How well do first-principles methods describe LaAg3Al2 (P6/mmm)?

Lattice constant c. Measurements give 4.521 Å (diffraction). Calculations give 4.252 Å with r²SCAN.

Lattice constant a. Measurements give 5.565 Å (diffraction). Calculations give 5.742 Å with r²SCAN.

Volume. Measurements give 20.21 Å³/atom (diffraction). Calculations give 19.1 Å³/atom with LDA, 20.21 Å³/atom with r2SCAN+SOC, 20.23 Å³/atom with r²SCAN, 20.95 Å³/atom with GAM, 20.64 Å³/atom with HSE12s, 20.09 Å³/atom with vdW-DF-cx, 20.44 Å³/atom with r2SCAN-L, 20.52 Å³/atom with PET-OMat-S (machine-learned potential), 19.69 Å³/atom with GGA-PBEsol, 20.66 Å³/atom with rev-vdW-DF2, 20.62 Å³/atom with HSE12s+SOC, 20.07 Å³/atom with PET-MAD-S 1.6 (machine-learned potential), 20.16 Å³/atom with MS-PBEl and 20.53 Å³/atom with HSE06.